Simulation summary

YCuOS (R3̄m) / r²SCAN / calculated band gap 2.0 eV
BaAgBi (P6₃/mmc) / GGA-PBE / volume 34 Å³/atom; vs measured: volume 32.17 Å³/atom (293 K, diffraction)
PbS₂O₆F₂ (P3̄) / optB86b-vdW / energy of formation -1.6 eV/atom
ZrAlSi (I4₁/amd) / r²SCAN / volume 17 Å³/atom
Mg₄Rh₃PtAl (I4mm) / r²SCAN / net moment 0.0 μB/atom
Ge with 46% Si, doped with 10^19.6 cm⁻³ Ga, grown at 750 °C / VASP (PBEsol) (remark: an upper limit) / log10 of the compensating charge per cm³ 12
tungsten aluminum boride MAB phase / r²SCAN / density 10.64 g/cm³ / energy above competing phases -20 meV/atom / cohesive energy 6.24 eV/atom / states at Fermi level 0.19 per eV per atom
Rb₂Sn₂O₃ (R3̄m) / HSE / calculated least direct gap 1.74 eV
RhTeI (P3m1) / vdW-DF-cx / barrier to sliding 1.36 meV/Å² / barrier to sliding, at the harder gap if there are two 3.37 meV/Å²
ThRhP(101̄2) surface (P6₃/mmc) / PET-MAD, on structures that it relaxed and DFT didn't (remark: on (10−12), nearest to Rh) / energy of CH4's fragments side by side by a learned potential, which relaxed the structures -0.56 eV
lutetium oxysulfide (P3̄m1) / r²SCAN / bulk modulus 137 GPa
Cd2GeO4 (Cmcm) / r2SCAN+rVV10 / net moment 0.0 μB/atom
Li₃GaO₃ (C222₁) / r²SCAN / volume 10 Å³/atom
SrCoN (Cmcm) / r2SCAN+rVV10 / largest atomic moment 1.50 μB / magnetisation 0.00 T / size of the spin polarisation at Fermi level 0.0 % / lead of parallel spins over the best other order -4 meV per magnetic atom
Cu(111) at −1% strain, 150 °C, 10000 Pa / RPBE / lowest exchange energy with the second layer 0.00 eV / barrier of O + H 1.05 eV
Si(001) slab with an additional 4 O and 1 H (config. 15937d) / our DFT code (PBEsol) / energy from the start 0.03 eV
type-B NiSi₂/Si interface (Pt first, 1/3 Al in plane 1, doping 3 × 10²⁰ cm⁻³) / VASP (PBE) / electron barrier 0.553 eV / Fermi level's depth in the slab's own bands 0.00 eV / log10 of the p-type contact resistivity -9.14 Ω cm²
crystal of MoS₂ grown at anion share 0 and a temperature of 700 °C, with niobium doping of 10^17 per cm³ / VASP (PBEsol) / log10 of the holes per cm³ 16.86 / supersaturation -0.845 eV
BaTh₂Cu₆ (P6/mmm) / r²SCAN / energy above competing phases 19 meV/atom
LuHfH₄(112) surface (P4/mmm) / r2SCAN+rVV10 / surface energy 1.9 J/m2
AgTaO(SeO₃)₂ (Cmcm) / r2SCAN+rVV10 / net moment 0.0 μB/atom
CH3|Si2Ge1|CH3 at −2% strain with 5×10¹² holes per cm² / VASP (PBE, rigid bands) / Stark shift of the gap -102 meV / gate voltage 0.995 V / capacitance-equivalent thickness 1.81 nm
InBr (Fm-3m) / r²SCAN / net moment 0.0 μB/atom
Zr₆Nb₂C₇ (Fm3̄m) / r²SCAN / energy of formation -0.9 eV/atom